DFT results

AgAuF₅ (P-1) by r2SCAN and HSE06 → strongest infrared line 562 cm-1, strongest infrared line's intensity 571 km/mol, total infrared intensity 1819 km/mol, highest polar longitudinal frequency 650 cm-1
ZrVGe (I4/mmm) by DFT-r2SCAN → highest mode slope 3.7 cm-1/GPa, highest mode Gruneisen parameter 1.69, least Gruneisen parameter of modes from 50 cm-1 1.0, bulk modulus 132 GPa
RbSiH₃ (rubidium silanide) (P2₁/m) by DFT-r2SCAN (remark: without LO-TO splitting) → top optical phonon 1953 cm-1
wurtzite zinc sulphide (P6₃mc) by DFT-r2SCAN (remark: without LO-TO splitting) → top optical phonon 339 cm-1; vs experiment: ZnS (F-43m): highest zone-centre phonon = 278 cm⁻¹ (at 16 K, by Raman scattering)